Computed values

| Compound | Space group | Case | measured | Functional | Atomic volume [Å³ per atom] |
|---|---|---|---|---|---|
| NaS | C2/m | - | NaS (R-3m): volume = 26.23 Å³/atom (diffraction) | LDA | 19.7 |
| thortveitite (Sc2Si2O7) | C2/m | - | volume = 11.47 Å³/atom (diffraction) | SevenNet-0 (machine-learned potential) | 11.8 |
| Nb3Au2 | I4/mmm | - | volume = 17.34 Å³/atom (diffraction) | PET-OMat-S (machine-learned potential) | 18.0 |
| Sc2InAlN4 | P4mm | +0.75% biaxial strain in the (001) plane | - | r²SCAN | 11.2 |